DFT results

## WMoSe2Te2 in Cm
rev-vdW-DF2 results
V/N: 23.1 Å³ per atom

## Sr2CuO4 in I4/mmm
GGA-PBE results
V/N: 13.6 Å³ per atom

## NNaO2 in Imm2, #44
GGA-PBEsol results
V/N: 13.3 Å³ per atom
measured: volume = 13.83 Å³/atom (diffraction)

## AsGaInSb in Pmm2, #25
PET-MAD-S 1.6 (machine-learned potential) results
V/N: 28.6 Å³ per atom

## MnP-type NiSi in Pnma
GGA-PBEsol results
V/N: 11.8 Å³ per atom
measured: volume = 12.09 Å³/atom (diffraction)

## chalcopyrite MgN2Si in I-42d, #122
DFT-LDA results
V/N: 10.4 Å³ per atom

## ordered Si0.25Ge0.75O2 in P-4m2, #115
MACE-MPA-0 (machine-learned potential) results
V/N: 20.2 Å³ per atom

## S2Se4Sn2V in C2/m, #12
PBE+D3(BJ) results
V/N: 22.4 Å³ per atom

## AsCoMn in P-62m, #189
MACE-MPA-0 (machine-learned potential) results
V/N: 13.2 Å³ per atom

## ZrGe2 in P21/m
GGA-PBEsol results
V/N: 17.8 Å³ per atom
measured: ZrGe2 (Cmcm): volume = 17.78 Å³/atom (diffraction)

## CN2Nb2Zr in C2/m, #12
r²SCAN results
V/N: 11.4 Å³ per atom

## BaAg2SnS4 in I222
SevenNet-l3i5 (machine-learned potential) results
V/N: 26.2 Å³ per atom
measured: volume = 24.78 Å³/atom (diffraction)

## ZrTaNbMo3C6 in Pm
GGA-PBEsol results
V/N: 10.8 Å³ per atom

## body-centered cubic W
AM05 results
V/N: 15.4 Å³ per atom
measured: volume = 15.85 Å³/atom (diffraction)

## ordered Ta0.5Nb0.5P in Pc, #7
GGA-PBEsol results
V/N: 15.5 Å³ per atom

## K3NbSe4 in R3c, #161
GGA-PBEsol results
V/N: 31.4 Å³ per atom

## Ge2Si2TaW in F222, #22
PET-OMAD-S (machine-learned potential) results
V/N: 14.6 Å³ per atom

## Li4TaNb3O12 in R3
GGA-PBEsol results
V/N: 10.5 Å³ per atom

## AuPdSn2 in P-3m1, #164
PET-OMat-S (machine-learned potential) results
V/N: 22.2 Å³ per atom

## Au3BaGa2 in P-3m1, #164
GGA-PBEsol results
V/N: 22.0 Å³ per atom

## CoO4Sb in Imma, #74
GGA-PBEsol results
V/N: 12.1 Å³ per atom

## Co2PtSi6 in P-3m1, #164
PET-OMat-S (machine-learned potential) results
V/N: 13.9 Å³ per atom

## ordered Sr0.375Ca0.625 in I4/mmm, #139
DFT-LDA results
V/N: 40.8 Å³ per atom

## Hg3S2Se in Cm, #8
GGA-PBEsol results
V/N: 26.5 Å³ per atom

## LiNiO2 in I4_1/amd, #141
PET-MAD-S 1.6 (machine-learned potential) results
V/N: 8.0 Å³ per atom

## CdTe3Zn2 in P3m1, #156
GGA-PBE results
V/N: 31.7 Å³ per atom

## Cd2O4Si in Imma, #74
SevenNet-0 (machine-learned potential) results
V/N: 12.4 Å³ per atom

## Hf2ZrTiO8 in P-42m
MACE-MPA-0 (machine-learned potential) results
V/N: 11.0 Å³ per atom

## tetragonal perovskite HfO3Sr
GGA-PBE results
V/N: 13.9 Å³ per atom

## La2ScS3 in Immm
SevenNet-l3i5 (machine-learned potential) results
V/N: 22.7 Å³ per atom

## Ge2NiPd in Pmn2_1, #31
SevenNet-0 (machine-learned potential) results
V/N: 15.1 Å³ per atom

## tetragonal MoO2
GGA-PBEsol results
V/N: 11.2 Å³ per atom
measured: volume = 11.02 Å³/atom (diffraction)